First-principles data

We ran an optimally tuned hybrid (PBE-based) on Ag16Al8B8OS31 in P1 and found that its SR exact-exchange weight from optimal tuning is 30.0 % and its Wannier spread Ω of the orbital used for tuning is 2.14 Å².
We ran DFT (r2SCAN) on the (10-10) surface of Pd2BiTe in P-6m2 (slab: large) and found that its Ead of H using r²SCAN is -0.34 eV.
We ran hybrid DFT (HSE06) on MnO₅₆P₁₆W₇ in P1̄ and found that its calculated smallest direct gap is 0.99 eV, its density is 4.24 g cm⁻³ and its formation energy ΔEcp relative to the most competing phases is 9 meV per atom.
When a CaZn₁₁(312) slab in I4₁/amd is calculated with DFT (r2SCAN), the surface energy γ is 1.1 J m⁻².
We ran r2SCAN+D4 on Nb₃S₂Te₄ in C2/m and found that its magnetic moment is 0.0 μB per atom.
When Ag₂GaInO₄ in P3̄m1 is calculated with r2SCAN, without spin-orbit coupling, over all directions, the effective mass of electrons is 0.33 m_e.
We ran DFT (r2SCAN) on A15 triniobium germanide in Pm3̄n and found that its volume is 17 Å3/atom. In the lab, it shows a volume of 17.25 Å³/atom (diffraction).
We ran DFT (r2SCAN) on a GeSiTi(151) slab in Cmcm and found that its surface energy γ is 1.4 J m⁻².
We ran DFT (r2SCAN) on TiSnO4 in Pmn21 and found that its magnetic moment is 0.0 μB per atom.
We ran DFT (r2SCAN) on AcHf₂N₃ in P6₃/mmc and found that its volume is 14 Å3/atom.
We ran r2SCAN+rVV10 on a CuInMg₂Te₄(211) slab in I4̄2m and found that its surface energy γ is 0.6 J m⁻².
We ran DD-RSH-CAM with spin-orbit coupling on cubic strontium titanium trioxide in Pm3̄m and found that its calculated bandgap is 4.3 eV. In the lab, it shows a band gap of 3.2 eV (powder, photoelectrochemical photocurrent spectrum).
When a HfIrV(001) slab in Cmcm is calculated with DFT (r2SCAN), the surface energy γ is 2.7 J m⁻².
We ran DFT (r2SCAN) on Mg2Ge3O8 in C2/m and found that its calculated smallest direct gap is 4.46 eV.
When Cu₄Zn in I4/m is calculated with DFT (r2SCAN), the volume is 12 Å3/atom.
When the (13-3) surface of Pd6B in C2/c is calculated with RPBE, the surface energy γ is 1.2 J m⁻².